Computed values

Crystal  Space group  System  Theory  Volume per atom [Å³ per atom]  experiment
tetragonal ordered Ga₀.₅Al₀.₅N  P4/nmm  (001) biaxial strain, ε = +1.6%  revTPSS  9.1  -
monoclinic ordered Sn₀.₇₅Ge₀.₂₅O₂  C2/m  -  DFT (PBEsol)  11.4  -
tetragonal SrRhGa  P4/nmm  (001) biaxial strain, ε = -0.75%  r2SCAN+SOC  23.8  -
monoclinic Lu₂AlSn₃O₆  C2/m  -  DFT (PBEsol)  14.9  -
tetragonal Cu₃BiTe₄  I4/mmm  -  DFT (PBEsol)  23.4  -
trigonal ordered Al₀.₅Ga₁.₅NP  P3m1  -  MACE-MPA-0 (machine-learned potential)  16.2  -
monoclinic Ga₃BN₂As₂  Cm  -  DFT (PBEsol)  14.5  -
Pt  Fm-3m  +2% uniaxial strain along [001]  r2SCAN meta-GGA  15.3  unstrained Pt (Fm-3m): volume = 15.09 Å³/atom (diffraction)
tetragonal HfRu₂B₂  I4/mmm  under an applied pressure of 8 GPa  r2SCAN meta-GGA  11.7  -
rhombohedral ordered Ga₀.₄Al₀.₆P₀.₂Sb₀.₈  R3m  -  DFT-LDA  26.6  -
rhombohedral KIrS₂  R3m  -  r2SCAN meta-GGA  20.2  -
Ca2AgIn  P4/mmm  -  optB88-vdW  26.8  -
Ti3Co2Ag  P4/mmm  -  r2SCAN meta-GGA  14.6  -
tetragonal Li₂BaP₂  I4/mmm  -  HSE06 hybrid DFT  19.7  -
monoclinic NbMnTe₄  P2/m  -  r2SCAN+rVV10  27.7  -
hexagonal diplatinum silicide  P6̄2m  -  MACE-MPA-0 (machine-learned potential)  14.8  Pt2Si (I4/mmm): volume = 15.49 Å³/atom (diffraction)